With vdW-DF2, we obtain for HfTi7Si8 (Pmmm) a mean atomic volume of 16.1 Å^3/atom. With PBE, we obtain for monoclinic W$_{2}$MoGe$_{3}$Si$_{3}$ (Cm, #8) (-1.5% [001] uniaxial strain) a DOS within ~0.2 eV of E$_{F}$ of 0.148 states/eV per atom, an energy difference ΔE with respect to the unstrained lattice of 4.193 meV per atom and a stress along the uniaxial loading direction (positive for tension) of -6.259 GPa. Calculations on rhombohedral Zr$_{2}$CN (R$\bar{3}$m, #166) with vdW-DF2 yield a mean atomic volume of 13.4 Å^3/atom. Calculations on trigonal TaSnS$_{3}$Se (P3m1, #156) with rSCAN yield a DOS within ~0.2 eV of E$_{F}$ of 0.335 states/eV per atom. Calculations on rhombohedral Ag$_{6}$GaAlF$_{12}$ (R$\bar{3}$m, #166) with PBEsol yield a calculated bandgap of 0.59 eV. Calculations on monoclinic sodium manganese(III) oxide (P2/c, #13) (ε$_{biax}$ = -0.8% in the (010) plane) with PBEsol yield a length of lattice vector a of 2.810 Å, a lattice parameter b of 6.321 Å, a lattice parameter c of 5.495 Å, a density of 4.343 g/cc, an average distance from each atom to its closest neighbor of 2.011 Å and a shortest Na nearest-neighbour distance of 2.325 Å. Experiment gives unstrained NaMnO2 (β, Pmmn) a density of 4.2 g/cm³. With PBE, we obtain for orthorhombic VRuO$_{4}$ (Cmmm, #65) (-2.4% [001] uniaxial strain) a D(E$_{F}$) of 0.562 states/eV per atom, an energy difference ΔE with respect to the unstrained lattice of 4.746 meV per atom and a stress along the uniaxial loading direction (positive for tension) of -6.599 GPa. Calculations on KBiNb2O6 (P4/mmm) (at 5 GPa) with SCAN yield a DOS within ~0.2 eV of E$_{F}$ of 0.411 states/eV per atom. Calculations on tetragonal LiAg$_{2}$MnO$_{3}$ (P4$_{2}$/mnm, #136) with PBE+U yield a mean atomic volume of 13.8 Å^3/atom. Calculations on a sheet of MgSn3O4 with PBEsol (remark: doubtful) yield an ionization energy of 5.40 eV. With HSE06@PBE, we obtain for monoclinic LaYLu$_{2}$O$_{6}$ (Pm, #6) (-2% [100] uniaxial strain) a calculated minimum direct band gap of 5.378 eV. With PBEsol, we obtain for tetragonal BaSr$_{2}$Nb$_{3}$O$_{9}$ (P4/mmm, #123) (ε$_{biax}$ = -1.5% in the (001) plane) a calculated bandgap of 0.00 eV. Calculations on ZrSiC2 (P63mc) (+3% biaxial strain in the (0001) plane) with PBE yield a calculated minimum direct band gap of 1.037 eV. Calculations on zinc-blende gallium(III) arsenide (ε$_{biax}$ = -1.5% in the (110) plane) with GFN1-xTB (tight binding) yield a lowest zone-centre optic mode frequency (negative when imaginary) of 215.6 1/cm. Calculations on orthorhombic ordered Ta$_{0.5}$Nb$_{0.5}$C (Imma, #74) with PET-MAD-S 1.6 (machine-learned potential) yield a mean atomic volume of 11.2 Å^3/atom. With LAK, we obtain for CaPbHfTiO6 (Pm) (remark: doubtful: the cells may differ in a second way, such as a distortion that only some of them made, so their differences needn't come from the stated change) a CBM effective mass of 1.34 m_0. With PBEsol, we obtain for L12 AuCu$_{3}$ (Pm$\bar{3}$m, #221) (+3% uniaxial deformation along [001], cell otherwise fixed) (remark: without LO-TO splitting) a highest Γ-point phonon frequency of 211 1/cm. Calculations on Sr2CaMoO6 (Fm-3m) (at 8 GPa) with PBEsol yield a length of lattice vector a of 8.072 Å, a density of 5.142 g/cc, an average distance from each atom to its closest neighbor of 2.106 Å, a shortest O nearest-neighbour distance of 1.886 Å, a maximum first-shell O–neighbour separation r$_{max}$ of 1.886 Å and a volumetric strain of -5.405 %. Calculations on rutile GeO2 (P42/mnm) (at 5 GPa) with PBE yield a lowest zone-centre optic mode frequency (negative when imaginary) of 142.0 1/cm, an average high-frequency dielectric constant of 4.474 and a directionally averaged long-wavelength refractive index of 2.115. When GeO2 (P42/mnm) at ambient pressure is measured, the electronic permittivity is 4.4 (along c). When GeO2 (crystalline, 6-coordinated Ge, P42/mnm) at ambient pressure is measured, the refractive index is 2.016 (at 589 nm, mean over crystal directions if anisotropic). Calculations on orthorhombic Pb$_{2}$SnS$_{2}$Se (Imm2, #44) with rSCAN (remark: doubtful: so small a gap may close between the k-points) yield a calculated bandgap of 0.06 eV. With PBE, we obtain for tetragonal RbCu$_{4}$S$_{3}$ (P4/mmm, #123) (sheared by +1.8% between the [110] and [001] axes) a DOS within ~0.2 eV of E$_{F}$ of 0.517 states/eV per atom, an energy difference ΔE with respect to the unstrained lattice of 0.314 meV per atom and a σ$_{shear}$ of 0.325 GPa. With LAK, we obtain for tetragonal BaPbHf$_{2}$O$_{6}$ (P4/mmm, #123) a mean atomic volume of 14.5 Å^3/atom. With PBEsol, we obtain for trigonal Cu$_{2}$InGaO$_{4}$ (P$\bar{3}$m1, #164) a CBM effective mass of 0.46 m_0. Calculations on monoclinic SnZnO$_{2}$ (Cm, #8) with SevenNet-0 (machine-learned potential) (remark: doubtful: it includes the strain energy of another functional's geometry) yield an E$_{form}$ of -1.23 eV/atom. With PBE, we obtain for rhombohedral ordered HgSe$_{0.4}$Te$_{0.6}$ (R3m, #160) a density of 7.436 g/cc, an average distance from each atom to its closest neighbor of 2.791 Å, a length of lattice vector a of 4.603 Å, a lattice parameter c of 56.35 Å and an avg. NN distance at the Hg site (4 neighbors) of 2.820 Å. Calculations on hexagonal ordered MoS$_{1.5}$Se$_{0.5}$ (P$\bar{6}$m2, #187) with SevenNet-0 (machine-learned potential) (remark: doubtful: it includes the strain energy of another functional's geometry) yield an E$_{form}$ of -0.84 eV/atom. Calculations on cubic Sn$_{2}$Cu (Fm$\bar{3}$m, #225) with PBEsol yield a Hill-averaged shear modulus G$_{H}$ of 12.55 GPa, a Young's modulus (Voigt–Reuss–Hill average) of 35.62 GPa, an elastic constant C$_{11}$ of 115.4 GPa, an elastic constant C$_{12}$ of 52.24 GPa, an elastic constant C$_{44}$ of 5.99 GPa and a VRH Poisson's ratio of 0.419. With PBEsol, we obtain for monoclinic YGaAlN$_{3}$ (Cm, #8) a calculated bandgap of 2.33 eV. With PET-OMat-S (machine-learned potential), we obtain for rhombohedral Al$_{7}$PAs$_{6}$ (R3m, #160) (+1.2% [0001] uniaxial strain) a mean atomic volume of 23.3 Å^3/atom. Calculations on monoclinic PbGeSi$_{4}$N$_{8}$ (Pm, #6) with PBEsol yield an avg. NN distance at the Pb site (4 neighbors) of 2.084 Å. Calculations on an ultrathin sheet of ordered W$_{0.5}$Mo$_{0.5}$Se$_{2}$ with PBE yield a hole conductivity effective mass (directional harmonic mean) of 0.540 m_0. Calculations on tetragonal Sr$_{2}$SnPbO$_{6}$ (I4/m, #87) with LDA yield a hole conductivity effective mass (directional harmonic mean) of 1.742 m_0 and a ΔE relative to Pmm2 of -92.08 meV per atom.